DFT results

Cu2ZnGeTe4 [I-4] by HSE03 -> computed bandgap energy 0.40 eV
six-layer hexagonal BaRuO3, F_O defect (site 1 of 2), 1 in 18 by DFT-HSE06 (remark: doubtful: the cell isn't fully relaxed) -> DOS near EF (about ±0.4 eV) 0.262 states/eV per atom
AgAlO2, slab model of the (100) surface, about 11 Å thick, with Cu for the outermost Ag by DFT-PBEsol -> E_vac − E_VBM 4.73 eV
Ca2Pd2Si [Fdd2], Pd_Ca^{0} defect, 30-atom cell, from the pure elements by MACE-MPA-0 (machine-learned potential) -> E_f 1.03 eV
CaMg6Y2 (11-20) surface [P6/mmm], 13.5 Å film by DFT-HSE06 -> E_vac − EF 3.70 eV
SrMgSn (001) surface [Pnma], 8.7 Å film by DFT-PBEsol -> E_vac − E_CBM 2.39 eV
MoGaO3 [C2/c] by N12 (remark: not the ground state) -> maximum local spin moment 2.442 μB
CoNi2Zn (100) surface [I4/mmm], 7.1 Å film by DFT-HSE06 (remark: doubtful: the cells may be in different spin or electronic states, so their differences needn't come from the stated change) -> E_vac − EF 4.39 eV
Hf2RuAl3 [P6_3/mmc] by SevenNet-0 (machine-learned potential) -> formation energy per atom -0.62 eV/atom
Au2Cu2SnBi (100) surface [I4mm], 4.2 Å film by DFT-r2SCAN -> surface energy per unit area 0.68 J m⁻²
ordered Hf0.5Zr0.5N (100) surface [Pmmn], 14.1 Å film by DFT-PBEsol -> DOS near EF (about ±0.2 eV) 0.440 states/eV per atom
InGaS3 [P6_1], Cl_S defect (site 2 of 3), 1 in 18 by DFT-r2SCAN -> computed max. energy gap near EF 1.619 eV, computed highest occupied to lowest unoccupied eigenvalue gap 0.176 eV; vs measured: undoped InGaS3 (P61): band gap 2.73 eV (imaging spectroscopic ellipsometry)